Calculations on LaLuAl2O6 (P-3m1) with LDA yield a volume of 11.9 Å³/atom.
Calculations on RuB2 (ruthenium diboride) (Pmmn) (+2% axial strain in the [001] direction) with r²SCAN yield a volume of 9.1 Å³/atom. In experiments on unstrained RuB2 (Pmmn), the volume is 8.97 Å³/atom (diffraction).
Calculations on Cu3BiP2Cl2 (Fmm2) with PBE+D3 yield a volume of 20.4 Å³/atom.
With GGA-PBE, we obtain for ZrWHf2N4 (P-3m1) a volume of 11.7 Å³/atom.
Calculations on thortveitite-type manganese(II) pyrophosphate (C2/m) (at a pressure of 3 GPa) with GGA-PBE yield a volume of 11.5 Å³/atom. In the lab, Mn2P2O7 (C2/m) at ambient pressure shows a volume of 11.45 Å³/atom (diffraction).
With LDA, we obtain for BSb (boron antimonide) (P-6m2) a volume of 21.8 Å³/atom.
Calculations on stannite Cu2HgGeS4 (I-42m) with SevenNet-0 (machine-learned potential) yield a volume of 20.5 Å³/atom. As measured, it has a volume of 19.84 Å³/atom (diffraction).
With PET-OMAD-S (machine-learned potential), we obtain for Sr2TiRuO6 (P4/mmm) (-0.75% biaxial strain in the (001) plane) a volume of 11.7 Å³/atom.